TiTa$_2$CN$_2$ in P$\bar{6}$m2 was studied in DFT (LDA), where its magnetic moment per atom equals 0.00 μ_B/atom. Within DFT-PBE, ordered In$_{0.5}$Al$_{0.5}$N in I$\bar{4}$2d is found to have an a-axis length of 4.745 Å, a lattice parameter c of 9.276 Å, a D$_{calc}$ of 5.401 g/cm³ and a mean nearest-neighbour distance of 1.980 Å. Experimentally, AgO4I (I41/a) has a volume of 14.51 Å³/atom (diffraction). AgO$_4$I in I$\bar{4}$2m was studied in MACE-MPA-0+D3(BJ) (machine-learned potential), where its average volume per atom equals 16.4 Å^3/atom. Within PBE+U, GdNiSi$_3$ in P2/m is found to have an average volume per atom of 16.7 Å^3/atom. TiNi$_2$Zn in Pmmm was studied in optB88-vdW, where its lowest zone-center optical phonon frequency (negative if imaginary) equals 158.5 1/cm. InVP2Cl2 in Pm was studied in PBE+D3(BJ), where its ΔH$_f$ equals -0.51 eV atom⁻¹. Within DFT-PBEsol, ordered In$_{0.25}$Ga$_{0.25}$Al$_{0.5}$Sb in P3m1 (P3m1 atomic arrangement with 20% mixed pairs) is found to have an a-axis length of 4.404 Å, a lattice parameter c of 14.49 Å, a D$_{calc}$ of 4.948 g/cm³ and a mean nearest-neighbour distance of 2.685 Å. Within DFT-PBEsol, Ag2SnBr6 in Fm-3m is found to have a calculated E$_g$^dir of 0.494 eV. Within DFT (LDA), WAsI in Pm (biaxial ε$_∥$ = -4.5%, (001) plane) is found to have a calculated bandgap energy of 0.00 eV. In experiments on ScSe (Fm-3m), the volume is 20.09 Å³/atom (diffraction). Within DFT-PBE, rocksalt ScSe in Fm$\bar{3}$m is found to have an average volume per atom of 20.6 Å^3/atom. Within DFT (r2SCAN), ordered AlP$_{0.5}$As$_{0.5}$ in R$\bar{3}$m is found to have a DOS(E$_F$) of 0.288 states/eV per atom. NbWS$_2$Se$_2$ in P$\bar{6}$m2 (0.5 GPa) was studied in PBE+D3(BJ), where its average volume per atom equals 19.0 Å^3/atom. An isolated sheet of RhO$_2$ (+2% in-plane biaxial strain) was studied in DFT-PBEsol, where its lowest zone-center optical phonon frequency (negative if imaginary) equals 442.3 1/cm. Within r²SCAN0, LiZnN in P4$_2$/mmc (remark: doubtful: it includes the strain energy of another functional's geometry) is found to have an energy relative to the ordered F$\bar{4}$3m structure of 103.8 meV per atom. An isolated sheet of ordered TiS$_{1.5}$Se$_{0.5}$ was studied in revTPSS, where its ionization potential equals 6.27 eV. Within SevenNet-l3i5 (machine-learned potential), In$_3$PAsSb in P3m1 is found to have an elastic constant C$_{44}$ of 17.67 GPa.